DFT results

ScAlN2 (space group P3m1), at 16 GPa
functional: PBE
remark: doubtful
static dielectric constant κ: 71.0

Al4AsPSb2 (space group Pm, no. 6), at 3 GPa
functional: PBE
remark: doubtful
static dielectric constant κ: 12.2

ZnF2 (space group Fm-3m, no. 225)
functional: PBE
static dielectric constant κ: 15.4

hexagonal La2O3, -3% biaxial strain in the (0001) plane
functional: revPBE
static dielectric constant κ: 29.3
observed: unstrained La2O3 (P-3m1): static permittivity = 30 (approximate)

wurtzite CdS (space group P63mc), -1.5% biaxial strain in the (0001) plane
functional: PBE
remark: doubtful
static dielectric constant κ: 9.9
observed: unstrained CdS (hexagonal, P63mc): static permittivity = 8.9 (single crystal)

beta-NaS (space group P63/mmc), -0.5% biaxial strain in the (0001) plane
functional: PBEsol
remark: doubtful
static dielectric constant κ: 7.8

WMoS2Se2 (space group P-6m2)
functional: PBE+D3(BJ)
remark: doubtful
static dielectric constant κ: 13.3

antifluorite Li2Te
functional: RPBE+D3
static dielectric constant κ: 8.4

InBPSb (space group R3m, no. 160)
functional: PBEsol
remark: doubtful
static dielectric constant κ: 15.2

rock-salt CsCl (space group Fm-3m, no. 225)
functional: PBEsol
static dielectric constant κ: 6.1
observed: CsCl (Pm-3m): static permittivity = 7.2

ordered Mg0.5Zn0.5O (space group P3m1, no. 156), +2% biaxial strain in the (11-20) plane
functional: PBEsol
static dielectric constant κ: 7.9

Al3P2As (space group Imm2, no. 44), +2.4% biaxial strain in the (001) plane
functional: LDA
static dielectric constant κ: 11.0

MgO (space group P63/mmc)
functional: PBEsol
static dielectric constant κ: 5.2
observed: MgO (Fm-3m): static permittivity = 9.8 (bulk)

2H-PbI2 (space group P-3m1, no. 164)
functional: PBE+D3(BJ)
static dielectric constant κ: 16.6
observed: static permittivity = 20.8

KH2PO3S (space group Cm, no. 8)
functional: PBEsol
static dielectric constant κ: 6.9

Hf3TiO8 (space group P-43m)
functional: PBE
static dielectric constant κ: 31.5